First-principles data

According to LDA, hexagonal GaBP2 [P-6m2] has an elastic constant C44 of 7.28 GPa and a Poisson's ratio (Hill average) of 0.282. According to HSE06@PBE, In3GaAl2N6 [P3m1] has a calculated band gap of 1.42 eV. According to PET-OMat-S (machine-learned potential), cubic Ru2CoO4 [Fd-3m] (remark: without LO-TO splitting) has a highest zone-center phonon of 578 cm-1. At the GGA-PBE level, rhombohedral ZnBe3S2Te2 [R3m] shows a lattice constant a of 3.842 Å, a lattice constant c of 37.51 Å, a density of 4.276 g/cm³ and a mean distance to the nearest neighbour of 2.286 Å. According to GGA-PBEsol, B2 FeCo [Pm-3m] ((001) biaxial strain, ε = -1.2%) has a magnetic moment of 2.22 μB/atom. When unstrained FeCo (Pm-3m) is measured, the saturation moment per atom is 2.4 μB (nearly complete atomic order). According to GGA-PBEsol, cubic TiCo [Pm-3m] (using the CoAl cell parameters) has a density of states within about 0.2 eV of the Fermi level of 1.222 states/eV per atom and a largest spin moment on one atom of 0.000 μB. According to GGA-PBE, orthorhombic Ti3SrBa2O9 [Pmm2] (ε_[100] = -0.5%, uniaxial) has a volume of 13.1 Å³/atom. At the GGA-PBE level, HgPbSe2 [P3m1] shows an elastic constant C11 of 42.64 GPa, an elastic constant C12 of 26.81 GPa, an elastic constant C13 of 26.98 GPa, an elastic constant C33 of 48.99 GPa and an elastic constant C44 of -5.57 GPa. At the r²SCAN level, tetragonal NbTaCN [P4/mmm] (ε_[001] = +1.5%, uniaxial) shows a mean transverse strain of -0.257 %. At the vdW-DF-cx level, tetragonal SrSi2 shows a volume of 22.6 Å³/atom. Experiment gives SrSi2 (I41/amd) a volume of 22.63 Å³/atom (diffraction). At the GGA-PBEsol level, orthorhombic ordered Hf0.25Ti0.75 [Imm2] (ε_[100] = -1.2%, uniaxial) shows a lattice constant a of 2.955 Å, a lattice constant b of 9.420 Å, a lattice constant c of 5.155 Å, a density of 7.455 g/cm³, a mean distance to the nearest neighbour of 2.891 Å and a shortest distance from Ti to its first shell of neighbours of 2.887 Å. According to GGA-PBEsol, rhombohedral CdB2ZrO6 [R-3] has a calculated band gap of 4.01 eV. At the MACE-MPA-0+D3(BJ) (machine-learned potential) level, triclinic ZnMg3Si4As8 [P1] (remark: without LO-TO splitting) shows a highest zone-center phonon of 392 cm-1. According to AM05, trigonal Ga3PAs2 [P3m1] (using the Al3PAs2 cell parameters) has an electron effective mass of 0.08 m_e. At the GGA-PBE level, hexagonal PbHgCdSe3 [P-6] shows a density of 7.373 g/cm³, a mean distance to the nearest neighbour of 2.886 Å, a lattice constant a of 7.315 Å, a lattice constant c of 3.680 Å and a mean distance from the Cd site to its 6 nearest neighbours of 2.864 Å. According to GGA-PBEsol, trigonal Pt3Co5Ni2 [P3m1] has a density of 13.63 g/cm³, a mean distance to the nearest neighbour of 2.472 Å, a lattice constant a of 2.602 Å, a lattice constant c of 20.72 Å and a mean distance from the Ni site to its 12 nearest neighbours of 2.524 Å. According to r2SCAN+D3(BJ), monoclinic SiI3 [C2/m] has a volume of 42.1 Å³/atom. In experiments on SiI3 (R-3), the volume is 40.90 Å³/atom (173 K, diffraction). According to HSE06@PBE, monoclinic Sn2GeSiO8 [Pm] ((001) biaxial strain, ε = -0.75%) has a calculated smallest direct gap of 3.434 eV. At the GGA-PBEsol level, cubic ordered Cd0.75Zn0.25S [P-43m] ((001) biaxial strain, ε = +1%) shows a volume of 23.3 Å³/atom. According to GGA-PBEsol, δ-VN has a density of states within about 0.2 eV of the Fermi level of 0.813 states/eV per atom, a mean Fermi velocity of 4.377 10⁵ m/s, an elastic constant C12 of 171.2 GPa and an elastic constant C44 of 133.0 GPa. Experimentally, VN (Fm-3m) has a C12 of 135 GPa (film, line-focus acoustic microscopy) and a C44 of 133 GPa (film, line-focus acoustic microscopy). According to GGA-PBEsol, rhombohedral SnMg2GeO6 [R3] (ε_[1-100] = +1.6%, uniaxial) has an electron effective mass of 0.30 m_e. At the r²SCAN level, wurtzite Si0.5Ge0.5 [P6_3mc] (B4-type starting model) (remark: doubtful: it includes the strain energy of another functional's geometry) shows an energy relative to the P63mc structure of -1.50 meV/atom. According to PBEsol+SOC, 2H-AlP (remark: doubtful: it includes the strain energy of another functional's geometry) has a formation energy of -0.57 eV/atom. In experiments on AlP (F-43m), the formation enthalpy is -0.8628 eV/atom (single crystal, 298 K). According to WC, CoAgZn2 [P4/mmm] (-1% biaxial strain in the (001) plane) (remark: doubtful) has a density of states within about 0.2 eV of the Fermi level of 0.566 states/eV per atom.